Formula; Symmetry; System; Method; Remark; Average volume per atom [Å3/atom]; measured
hexagonal GePd₆Si₂; No. 174; 6 GPa; PW91; -; 14.3; -
tetragonal CrSb₉Zr₅; No. 85; -; DFT (PBE); -; 23.8; -
orthorhombic N₅V₄Zr; No. 71; -1.2% [100] uniaxial strain; GFN1-xTB (tight binding); doubtful: it relaxed to a cell whose proportions differ from the given one's by over 8%; 8.6; -
B1 hafnium nitride; -; -; DFT (LDA); -; 11.1; volume = 11.53 Å³/atom (diffraction)
WZ gallium arsenide; -; -; MACE-MPA-0+D3(BJ) (machine-learned potential); -; 22.9; GaAs (F-43m): volume = 22.59 Å³/atom (diffraction)
tetragonal CdTi; No. 129; -; DFT (PBEsol); -; 18.2; volume = 18.88 Å³/atom (diffraction)
orthorhombic Cd₂Te₃Zn; No. 44; ε_biax = -3% in the (010) plane; bond-order (force field); -; 30.6; -
orthorhombic Al₃InSb₄; No. 25; ε_biax = -1.5% in the (100) plane; MACE-MPA-0 (machine-learned potential); -; 30.7; -
orthorhombic HfN₃NbTa; No. 44; -; DFT (PBE); -; 11.1; -
Mg6ZnS7; R-3m; +1% uniaxial strain along [0001]; PET-OMat-S+D3(BJ) (machine-learned potential); -; 17.0; -
rock-salt vanadium nitride; No. 225; -; rSCAN; -; 8.6; volume = 8.82 Å³/atom (293 K, diffraction)
rhombohedral cadmium metastannate; -; ε_biax = +3% in the (11-20) plane; PET-MAD-S 1.6 (machine-learned potential); -; 13.4; -
tetragonal Li₂O₆WZr; No. 83; -; PBE+U; -; 11.9; -
tetragonal Hf₂N₃Nb; No. 139; +2.4% [001] uniaxial strain; DFT (r2SCAN); -; 11.5; -
trigonal Cr₅Te₈; No. 164; 1 GPa; DFT (PBE); -; 24.5; -
MgGa2SiO6; P-6m2; at 4.5 GPa; PET-MAD-S 1.6 (machine-learned potential); -; 9.8; -